Simulation summary

When Al<sub>2</sub>SiO<sub>5</sub> in Pnnm (at 8 GPa) is calculated with GW (G0W0 from HSE06), the theoretical energy gap is 8.4 eV. Experiment gives Al2SiO5 (andalusite, Pnnm) at ambient pressure a band gap of 9.2 eV (300 K, normal-incidence specular reflectance).
We ran B1WC on NbCa<sub>2</sub>N<sub>3</sub> in C2/c (-2% biaxial strain in the (010) plane) and found that its theoretical energy gap is 3.3 eV.
We ran PBEsol+DMFT on Mn2IrNi3Ga2 in P-4m2 and found that its theoretical energy gap is 0.0 eV.
We ran LDA on In3TeSeS2 in P-1 (P-1 order with 80% unlike pairs) and found that its theoretical energy gap is 0.0 eV.
When ZrTe<sub>5</sub> in Cmcm (-1.5% uniaxial strain along [001]) is calculated with r²SCAN+rVV10, the theoretical energy gap is 0.0 eV. As measured, unstrained ZrTe5 (orthorhombic Cmcm) has a band gap of 0.01 eV (single crystal, 2 K, magneto-optical transmission).
We ran HSE on AlRuMg in Amm2 (on the lattice of MgRuGa) and found that its theoretical energy gap is 0.0 eV.
When MnLiRb<sub>2</sub>H<sub>6</sub> in P-3m1 is calculated with GGA-PBEsol (remark: doubtful: the gap is so narrow that the bands may be crossed or inverted), the theoretical energy gap is 0.1 eV.
When Ag<sub>5</sub>PtNi<sub>3</sub> in Imm2 (spins alternating (100) planes) is calculated with BEEF-vdW, the theoretical energy gap is 0.0 eV.
We ran HSE06+D3(BJ) on C<sub>16</sub>H<sub>6</sub>N<sub>4</sub>O<sub>4</sub> in P2<sub>1</sub> and found that its theoretical energy gap is 2.1 eV.
When Pd<sub>2</sub>Sr<sub>2</sub>SiGe<sub>5</sub> in Amm2 is calculated with rMS-RPBEl, the theoretical energy gap is 0.0 eV.
We ran r²SCAN on LaAlSe2 in Cm (at 1.5 GPa) (remark: doubtful) and found that its theoretical energy gap is 0.6 eV.
We ran r²SCAN on WHf<sub>4</sub>N<sub>4</sub> in I4/m and found that its theoretical energy gap is 0.0 eV.
When Mo<sub>7</sub>Nb in P4/mmm (at 20 GPa) is calculated with MS0, the theoretical energy gap is 0.0 eV.
When BiAs2GaSe2Te4 in Pm is calculated with rev-vdW-DF2, the theoretical energy gap is 0.0 eV.
When C<sub>9</sub>H<sub>5</sub>N in P-1 (at 1.5 GPa) is calculated with HSE06+D3(BJ), the theoretical energy gap is 3.8 eV.
We ran DSH on C<sub>17</sub>H<sub>15</sub>NS<sub>4</sub> in P1 and found that its theoretical energy gap is 2.5 eV.
We ran HSE on Al<sub>6</sub>MnLa in P4/mmm (spins ferromagnetic) and found that its theoretical energy gap is 0.0 eV.
When Cu2ZnSnS4 in Pmn21 (at 4 GPa) is calculated with M08-HX, the theoretical energy gap is 4.4 eV.
We ran WC on Rb<sub>2</sub>CsAsO<sub>4</sub> in I-42m and found that its theoretical energy gap is 3.3 eV.
We ran HSE on IrRuMoO<sub>6</sub> in P-3m1 (at 4 GPa) and found that its theoretical energy gap is 0.0 eV.
We ran r²SCAN+rVV10 on CoTaSe<sub>5</sub> in Cmcm (on the lattice of TaCoTe5) and found that its theoretical energy gap is 0.0 eV.
When C<sub>24</sub>H<sub>20</sub>Si in P-42<sub>1</sub>c (-0.5% biaxial strain in the (110) plane) is calculated with r²SCAN+D3(BJ)-ATM, the theoretical energy gap is 4.2 eV.
When Mn2IrN in P-6m2 is calculated with HSEsol, the theoretical energy gap is 0.0 eV.
When Mg<sub>3</sub>AgFe<sub>2</sub> in P4/mmm is calculated with HSE, the theoretical energy gap is 0.0 eV.